At the SevenNet-l3i5 (machine-learned potential) level, ZrV$_{3}$Si$_{8}$ (C222) shows a softest optical mode frequency at q = 0 (negative if unstable) of 96.41 cm-1. At the GW (G0W0@PBE) level, ordered Ga$_{0.75}$Al$_{0.25}$As (P3m1) (ε = +1.5% along [0001], all other strain components zero) shows a theoretical band gap of 1.2 eV. When Ga0.75Al0.25As (alloy, F-43m) is measured, the band gap is 1.81 eV (film, 300 K, direct, reflectivity). According to optB88-vdW, nickel tungstate (Cmmm) (ferromagnetic (001) sheets with alternating magnetization) has a largest atomic spin magnetic moment of 1.282 μB and a total energy relative to the FM-initialised calculation of 2.85 meV per Ni atom. In experiments on NiWO4 (P2/c), the ordered moment is 2.25 μB (single crystal, for Ni, single-crystal neutron diffraction). According to PBE, ordered Sn$_{0.125}$Si$_{0.875}$C (R3m) (biaxially strained by +0.5% in the (0001) plane) has a mean atomic volume of 11 A^3/atom. At the PBEsol level, Ce$_{2}$RuAlO$_{6}$ (P4/mmm) (P = 10 GPa) shows a spin polarization near E$_{F}$ of 81.64 % and a largest atomic spin magnetic moment of 0.774 μB. According to PW91, ordered Si$_{0.5}$Ge$_{0.5}$ (R-3m) (biaxially strained by +1.5% in the (0001) plane) has an E$_{strained}$ − E$_{unstrained}$ of 5.390 meV per atom and an avg. in-plane stress (+ = tension) of 2.568 GPa. At the LDA level, ordered Hf$_{0.5}$Ti$_{0.5}$O$_{2}$ (I-4m2) shows a mean atomic volume of 12 A^3/atom. According to PBEsol, ZrNb$_{2}$Si$_{3}$O$_{12}$ (P1) has a theoretical direct gap E$_{g}$,dir of 0.802 eV. According to PBEsol, Ca$_{2}$ScNbO$_{6}$ (P4/mmm) (remark: doubtful) has a conduction-band effective mass of 0.41 mₑ. According to PBE, FeAlNAs (P3m1) (remark: not the ground state) has a lattice parameter a of 3.417 Å, a c-axis length of 6.252 Å, a crystallographic density D$_{x}$ of 4.511 g/cm³ and a mean nearest-neighbour distance of 2.048 Å. According to PBEsol, TaMoN$_{2}$ (P-3m1) (under biaxial strain of +1.6% in the (10-10) plane, other dimensions fixed) has a mean nearest-neighbour distance of 2.205 Å, a shortest bond length from Ta to its first coordination sphere of 2.218 Å and a maximum distance from Ta to its first-shell neighbors of 2.223 Å. According to LDA, Sn$_{2}$SiGeO$_{8}$ (Immm) has a conduction-band effective mass of 0.21 mₑ. According to PET-OMat-S (machine-learned potential), InGa$_{4}$PSb$_{4}$ (R3m) has a bulk modulus B$_{0}$ of 45 GPa. According to r2SCAN, K2TaCl6 (Fm-3m) (+2% uniaxial strain along [110]) has a density of states N(E) averaged over approximately E$_{F}$ ± 0.2 eV of 0.846 states/eV per atom, an E$_{strained}$ − E$_{unstrained}$ of 0.614 meV per atom and a uniaxial tensile stress (negative in compression) of 0.403 GPa. According to r2SCAN, cubic lanthanum gallate (remark: doubtful: it includes the strain energy of another functional's geometry) has an energy difference ΔE with respect to the R-3c phase of 41.93 meV per atom. According to PBE+D3(BJ), TiVCl$_{6}$ (P-31m) has a mean atomic volume of 23 A^3/atom.